## HgV2O6 (space group Pbcn)
DFT-r2SCAN results
bulk modulus: 125 GPa

## orthorhombic ScAgBaTe3 (space group Cmcm, No. 63)
DFT-r2SCAN results
ρ: 6.01 g/cm3
energy relative to competing phases: 24 meV atom⁻¹
cohesive energy E_c: 3.97 eV atom⁻¹

## MgAgSb (space group I-4c2)
DFT-r2SCAN results
electronic contribution to the dielectric constant from r2SCAN: 20.48

## SnGeO4 (space group P-421m), (110) surface
r²SCAN+rVV10 results
IP: 7.82 eV

## triclinic I3Br (space group P-1, No. 2), (012) face
r²SCAN+rVV10 results
surface energy: 0.14 J/m^2

## tetragonal Ni4NaAs3 (space group P4/mmm, No. 123)
DFT-r2SCAN results
magnetic moment per atom: 0.00 Bohr magnetons per atom

## monoclinic Ag3CsSe2 (space group C2/m, No. 12)
r²SCAN+rVV10 results
atomic volume: 25.6 Å³ per atom
experiment: volume = 26.02 Å³/atom (diffraction)

## orthorhombic In4PbTe7 (space group Pmn2_1, No. 31)
r²SCAN+rVV10 results
E_form: -0.41 eV atom⁻¹

## trigonal Zn2CaAs2 (space group P-3m1, No. 164)
DFT-HSE06 results
calculated minimum direct band gap: 1.26 eV
calculated band gap including spin-orbit coupling: 1.15 eV

## monoclinic Co3Ni2O8 (space group C2/m, No. 12)
DFT-r2SCAN results
atomic volume: 9.6 Å³ per atom

## monoclinic Cu3Ni3U6Sb8 (space group C2, No. 5)
DFT-r2SCAN results
maximum on-site magnetic moment: 2.39 μB
saturation magnetic polarisation J_s: 0.40 T
unsigned degree of spin polarisation at E_F: 100 %
FM stabilisation energy against the most favourable competing order: 15 meV per magnetic atom

## hexagonal Pd6SrSb4 (space group P-6m2, No. 187), neutral Sb vacancy
DFT-r2SCAN results
vacancy-induced change in total magnetic moment: 0.00 μB

## cubic AlMg22La6 (space group Fm-3m, No. 225)
DFT-r2SCAN results
atomic volume: 26.4 Å³ per atom

## orthorhombic AlNbTi2 (space group Cmcm, No. 63), (110) face
DFT-r2SCAN results
remark: on (110), next to Ti
E_a(NH3* dissociation, r2SCAN): 0.74 eV
transition-state energy E_TS for dissociative adsorption of NH3 (r²SCAN): -0.537 eV

## orthorhombic PtEr7S5 (space group Cmcm, No. 63)
DFT-r2SCAN results
E_form: -1.99 eV atom⁻¹

## thorium brannerite (ThTi2O6)
DFT-r2SCAN results
ρ: 6.06 g/cm3
energy relative to competing phases: 0 meV atom⁻¹
cohesive energy E_c: 7.21 eV atom⁻¹
experiment: density = 6 g/cm³ (β, brannerite, single crystal, directly measured)

## Sm3Si6N11 (space group P4bm)
DFT-r2SCAN results
bulk modulus: 159 GPa

## Be2SnGeP4 (space group I-4), (116) surface
DFT-r2SCAN results
surface energy: 1.13 J/m^2

## cubic aluminum antimonide
r²SCAN+rVV10 results
ρ: 4.23 g/cm3
energy relative to competing phases: -234 meV atom⁻¹
cohesive energy E_c: 3.50 eV atom⁻¹
experiment: density = 4.26 g/cm³ (300 K), cohesive energy = 160 kcal/mol

## orthorhombic Bi2ZnCa2 (space group Cmc2_1, No. 36)
r²SCAN+rVV10 results
bulk modulus: 36 GPa

## SrBi2O4 (space group C2/m), As on Bi's site
the study of a defect in HSE06 (with r²SCAN+rVV10's lattice and size correction) results
donor level below the CBM (HSE06): 2.27 eV
defect acceptor charge transition level (CTL) relative to E_V from the HSE06 hybrid functional: 3.77 eV
HSE06 depth of the defect's deepest level from the nearer band edge: 1.51 eV

## cubic UNiBa2O6 (space group Fm-3m, No. 225)
r²SCAN+U results
E_form: -2.94 eV atom⁻¹

## monoclinic Y5S7 (space group C2/m, No. 12)
r²SCAN+rVV10 results
bulk modulus: 84 GPa

## orthorhombic Hf3BN2 (space group Cmcm, No. 63)
DFT-r2SCAN results
atomic volume: 12.0 Å³ per atom